Computed values

tetragonal intermetallic W2CuAl5 (P4/mmm, #123)
functional: r²SCAN
D_calc: 8.120 g/cm³
mean nearest-neighbour (NN) spacing: 2.659 Å
a-axis length: 3.761 Å
lattice parameter c: 8.186 Å
average W-site bond length (12 nearest neighbors): 2.740 Å

tetragonal intermetallic NbVPt2 (P4/mmm, #123)
functional: PBEsol
lowest optical-branch frequency at the BZ center (negative for an imaginary mode): 87.54 cm-1

hexagonal nickel oxide (NiO2) (P6_3mc, #186), +0.75% biaxial strain parallel to (0001)
functional: r2SCAN+D3(BJ)
remark: without LO-TO splitting
highest optical phonon frequency at Γ: 685 cm-1

SrHfO3 (Cmcm), +3% biaxial strain in the (001) plane
functional: HSE06
calculated direct band gap: 4.712 eV
measured: SrHfO3 (Pnma): band gap = 6.1 eV (film, spectroscopic ellipsometry)

rhombohedral lanthanum scandium oxide (LaSc3O6) (R-3, #148)
functional: PBEsol
linear birefringence (e-ray index minus o-ray index): -0.160

tetragonal calcium cobalt silicide (CaCo2Si2) (I4/mmm, #139), +1% uniaxial strain parallel to [110]
functional: MACE-MPA-0 (machine-learned potential)
volume per atom: 15.1 Å³/atom

hexagonal intermetallic Au3Pd (P6_3/mmc, #194)
functional: r2SCAN+rVV10
density of states within about 0.2 eV of the Fermi energy: 0.293 states/eV per atom

K3Br2ClF6 (C2/m)
functional: PET-MAD-S 1.6 (machine-learned potential)
volume per atom: 22.6 Å³/atom

eta-Ti3N2
functional: GFN1-xTB (tight binding)
volume per atom: 10.9 Å³/atom

tetragonal scandium telluride (Sc2Te) (P4/nmm, #129)
functional: PBEsol
volume per atom: 24.5 Å³/atom

rhombohedral Cd3BeSeTe3 (R3m, #160)
functional: PET-OMAD-S (machine-learned potential)
single-crystal elastic constant C44: 14.33 GPa
polycrystalline Poisson's ratio ν (Hill average): 0.340
longitudinal sound speed in the polycrystalline material: 3.445 km/s
isotropic aggregate VS: 1.695 km/s
θD from elastic constants: 183.3 K

Hf2SnPtS8 (C2/m)
functional: WC
calculated direct band gap: 0.772 eV

monoclinic Cs2Li4LaAcAs4 (C2/m, #12)
functional: r²SCAN
volume per atom: 28.2 Å³/atom

trigonal ordered CrS1.5Se0.5 (P3m1, #156), at a pressure of 6 GPa
functional: r2SCANh
calculated energy gap: 0.47 eV

tetragonal ZnGa2GeN4 (I-42m, #121), +4.5% biaxial strain in (001), no Poisson relaxation
functional: r²SCAN
energy difference ΔE with respect to the unstrained lattice: 54.33 meV atom⁻¹
average in-plane stress (σxx + σyy)/2 (tensile > 0): 15.60 GPa

cubic CsCdCl3
functional: evGW0@r2SCAN
calculated energy gap: 4.25 eV
measured: CsCdCl3 (P63/mmc): optical gap = 4.75 eV (optical absorption)

tetragonal magnesium cadmium mercury sulfide (MgCd2HgS4) (I-42m, #121), -1% biaxial strain parallel to (001)
functional: r²SCAN
calculated direct band gap: 1.628 eV

L12 MnNi3 (Pm-3m)
functional: HSE12s
net magnetic moment μ: 1.59 μB per atom
measured: saturation moment per atom = 1.1 μB (Cu3Au type, 0 K, ordered state)

Ni6HfAl (P-6m2)
functional: TM
volume per atom: 11.7 Å³/atom

hexagonal B6P5N (P-62m, #189)
functional: GFN1-xTB (tight binding)
electron effective mass: 0.23 mₑ

InGa2N3 (Imm2), +2% biaxial strain in the (100) plane
functional: GAM
energy difference ΔE with respect to the unstrained lattice: 9.680 meV atom⁻¹
average in-plane stress (σxx + σyy)/2 (tensile > 0): 5.805 GPa

monoclinic ordered NbAs0.25P0.75 (C2, #5)
functional: HSE06
lowest optical-branch frequency at the BZ center (negative for an imaginary mode): 153.2 cm-1

monoclinic barium tin oxide (Ba2Sn3O8) (C2/m, #12), +1.5% biaxial strain in (001), no Poisson relaxation
functional: HSE06
lowest optical-branch frequency at the BZ center (negative for an imaginary mode): 95.94 cm-1

trigonal intermetallic IrAgCu2Al4 (P3m1, #156)
functional: r2SCAN+SOC
density of states within about 0.2 eV of the Fermi energy: 0.221 states/eV per atom

orthorhombic calcium magnesium fluoride (Ca3MgF8) (Immm, #71)
functional: LDA
volume per atom: 14.0 Å³/atom

rhombohedral intermetallic Ta2V3Ni (R-3m, #166)
functional: WC
density of states within about 0.2 eV of the Fermi energy: 1.153 states/eV per atom

Cr3Si-type Mo3Pt
functional: HSE06
volume per atom: 15.2 Å³/atom
measured: volume = 15.50 Å³/atom (diffraction)

InGaAl3P5 (Imm2), -0.5% biaxial strain in the (001) plane
functional: r²SCAN
lowest optical-branch frequency at the BZ center (negative for an imaginary mode): 67.94 cm-1
mean high-frequency relative permittivity: 8.119
n∞ (orientational average): 2.849

hexagonal intermetallic HfAu2Al (P6_3/mmc, #194)
functional: r2SCAN+SOC
formation energy: -0.56 eV/atom

cubic ordered SrSe0.25S0.75 (Pm-3m, #221)
functional: PBEsol
mean high-frequency relative permittivity: 5.004
average κL at 300 K: 8.851 W/mK
directionally averaged lattice thermal conductivity at 300 K without isotope scattering: 8.970 W/mK
n∞ (orientational average): 2.237
linear birefringence (e-ray index minus o-ray index): 0.000

monoclinic La2Sr2S3OCl2 (Pm, #6)
functional: MACE-MPA-0 (machine-learned potential)
K0: 15 GPa

monoclinic Al4AsSbBi2 (P2/m, #10), at a pressure of 2 GPa
functional: HSE06
remark: without LO-TO splitting
highest optical phonon frequency at Γ: 288 cm-1